[GLLB-SC] MgO (Fm-3m, no. 225), -1.5% uniaxial deformation along [110]: electron band mass = 0.41 mₑ
[GGA-PBEsol] MoWS4, isolated sheet, under an in-plane biaxial strain of -1%: electron affinity χ = 4.04 eV
[GGA-PBEsol] Nb4Ta2AsP5 (Imm2, no. 44), biaxially strained by +1.5% in the (001) plane: atomic volume = 16.0 Å³ per atom
[GGA-PBE] Sn5Si3 (P-43m, no. 215) (remark: without LO-TO splitting): highest Γ-point phonon frequency = 316 1/cm
[PBE+U] Rb3Co2F7 (Fmm2): maximum spin magnetic moment on a single atom = 2.810 μ_B
[r²SCAN] Mo3TaTe8 (P-6m2, no. 187) (remark: doubtful): D(E) averaged from about 0.4 eV below to about 0.4 eV above EF = 0.228 states/eV per atom
[r²SCAN] RbAg3Fe4F12 (Pm): net magnetization = 0.00 μ_B/atom
[GGA-PBE] Al3CrO6 (R3, no. 146), under 1.5 GPa: relative change in volume ΔV/V0 = -0.658 %
[GGA-PBEsol] AlAu4Ag (P-6m2, no. 187): ΔHf = -0.15 eV per atom
[DFT-LDA] cubic Mg2Ge, in the Mg2Si lattice: longitudinal wave speed cL in a polycrystal = 6.151 km/s, transverse elastic wave velocity in the polycrystal = 3.847 km/s, θD from the mean sound velocity = 461.5 K; vs measured: unstrained Mg2Ge (Fm-3m): Debye temperature 492 K (from elastic constants measured by sound velocities at 80-300 K)
[GGA-PBE] Ti2CoSi (F-43m): lowest q = 0 optical phonon frequency ν_opt (minus sign if imaginary) = 200.6 1/cm
[AM05] Au (Fm-3m): B0 = 164 GPa; vs measured: bulk modulus 167 GPa (fcc, commercial purity)